Calculated properties

| crystal | symmetry | experimental value | method | remark | result |
|---|---|---|---|---|---|
| ZnTe | F-43m | highest zone-centre phonon = 177 cm⁻¹ (zinc blende, single crystal, 300 K, off-resonance Raman) | r²SCAN | without LO-TO splitting | highest optical phonon frequency at Γ 176 cm^-1 |
| Sc2O3 | R-3c | - | r²SCAN | - | frequency of the highest optical mode at Γ in the computed cell 649.3 cm^-1 |